Simulation summary

ErRuNiSi$_2$ (#119) by PBE → a-axis lattice constant 3.969 angstrom, unit cell dimension c 10.04 angstrom, mass per unit volume 8.044 g/cc, mean NN distance 2.496 angstrom
erbium monosulfide (ErS) (#216) by PBE → cell volume per atom 30 Å^3/atom [experiment: ErS (Fm-3m): volume 20.15 Å³/atom (diffraction)]
RbCuO (#139), initial structure: I$\bar{4}$m2 by PBEsol → E$_f$ -0.9 eV atom⁻¹
MgGeO2 (Amm2), at 5 GPa by GLLB-SC → calculated E$_g$^dir 2.404 eV
ordered Hf$_{0.5}$Ti$_{0.5}$O$_2$ (#119), (001) biaxial strain, ε = -0.8% by MACE-MPA-0 (machine-learned potential) → strain energy per atom 1.409 meV per atom, half-trace of the in-plane stress tensor (compression negative) -2.177 GPa
Hf$_4$MoN$_5$ (#166) by PBE → mass per unit volume 12.85 g/cc, mean NN distance 2.236 angstrom, a-axis lattice constant 3.200 angstrom, unit cell dimension c 38.47 angstrom, Hf-site bond length averaged over the 6 nearest neighbours 2.254 angstrom
TaNbSb2 (Imm2) by revPBE (remark: doubtful: it includes the strain energy of another functional's geometry) → E$_f$ 0.0 eV atom⁻¹
ordered MgSn$_{0.5}$Ge$_{0.5}$O$_3$ (#146) by SevenNet-l3i5+D3(BJ) (machine-learned potential) → lowest zone-centre optic mode frequency (negative when imaginary) 198.6 cm-1